First-principles data

Ba2TiSnO6 in P4/mmm, +2% axial strain in the [001] direction by rigid-ion Morse (force field) → volume 13.5 Å³ per atom
IrNiGe2 in Pmn2_1, under biaxial strain of -2% in the (001) plane by GGA-PBEsol → volume 14.2 Å³ per atom
GaVC2 in P3m1, +1.5% axial strain in the [0001] direction by SevenNet-l3i5 (machine-learned potential) → volume 11.8 Å³ per atom
HfGeO4 in I41/a, at 20 GPa by GGA-PBEsol → volume 9.5 Å³ per atom [experiment: HfGeO4 (I41/a) at ambient pressure: volume = 10.34 Å³/atom (diffraction)]
Y2CdSe4 in Fd-3m, at 0.5 GPa by PET-OMat-S (machine-learned potential) → volume 29.1 Å³ per atom
ordered PbZr0.5Ti0.5O3 in I4/m, under biaxial strain of -1.5% in the (001) plane by GGA-PBEsol → volume 12.7 Å³ per atom
tetragonal strontium titanium oxide in I4/mcm, +2% axial strain in the [001] direction by PBEsol+U → volume 12.2 Å³ per atom [experiment: unstrained SrTiO3 (I4/mcm): volume = 11.84 Å³/atom (diffraction)]
α-GeTe in R3m, at 1.5 GPa by DFT-LDA → volume 25.3 Å³ per atom [experiment: GeTe (Fm-3m) at ambient pressure: volume = 26.81 Å³/atom (diffraction)]
AlBi2FeO6 in R3 by GGA-PBE → volume 12.3 Å³ per atom
TaSi in Cmmm by LAK → volume 15.9 Å³ per atom
Sr3TiV2O9 in P-3m1 by PBE+U → volume 12.5 Å³ per atom
fcc columbium by GGA-PBE → volume 18.7 Å³ per atom [experiment: Nb (Im-3m): volume = 18.07 Å³/atom (diffraction)]